| Crystal | Symmetry | Case | expt. | Method | Remark | Volume [A^3/atom] |
|---|---|---|---|---|---|---|
| MnCuO₂ | P1̄ | - | MnCuO2 (C2/m): volume = 11.38 Å³/atom (diffraction) | DFT (PBEsol) | - | 11.2 |
| AlGaInP₃ | P3m1 | +0.75% (112̄0) biaxial strain | - | GFN1-xTB (tight binding) | - | 23.3 |
| low cristobalite (SiO₂) | - | - | volume = 14.35 Å³/atom (diffraction) | rigid-ion Morse (force field) | - | 13.3 |
| Sn₃S₂Se | C2/m | -2% uniaxial strain parallel to [001] | - | rev-vdW-DF2 | - | 24.9 |
| PbTe | P6₃/mmc | - | PbTe (Fm-3m): volume = 29.18 Å³/atom (diffraction) | GFN1-xTB (tight binding) | - | 30.1 |
| ferroelectric orthorhombic HfO₂ | - | -2.4% uniaxial strain parallel to [010] | unstrained HfO2 (P21/c): volume = 11.53 Å³/atom (diffraction) | DFT (PBEsol) | - | 10.8 |
| wurtzite AlAs | - | - | AlAs (F-43m): volume = 22.67 Å³/atom (diffraction) | PET-OMAD-S+D3(BJ) (machine-learned potential) | - | 22.2 |
| ordered HfGe₀.₅Si₀.₅O₄ | I4̄ | - | - | DFT (r2SCAN) | - | 9.9 |
| GaLaTe₃ | P3m1 | - | - | MACE-MPA-0+D3(BJ) (machine-learned potential) | doubtful: it relaxed to a cell whose proportions differ from the given one's by over 8% | 34.1 |
| AgInO | P4̄2m | - | - | SevenNet-l3i5 (machine-learned potential) | - | 21.3 |
| InB₅N₂Sb₄ | P3m1 | - | - | MACE-MPA-0 (machine-learned potential) | - | 16.6 |
| Ba2RuNbO6 | P4/mmm | - | - | DFT (r2SCAN) | - | 13.4 |
| TaNbVN3 | Amm2 | - | - | SevenNet-0 (machine-learned potential) | - | 10.5 |
| SnTiCaBaO₆ | I4̄ | - | - | rigid-ion Morse (force field) | - | 12.7 |
| ordered Hf₀.₅Ti₀.₅O₂ | P4/nbm | - | - | PET-OMAD-S (machine-learned potential) | - | 10.2 |
| ordered Ta₀.₂₅Nb₀.₇₅N | P3m1 | at a pressure of 3 GPa | - | PET-OMAD-S (machine-learned potential) | - | 10.5 |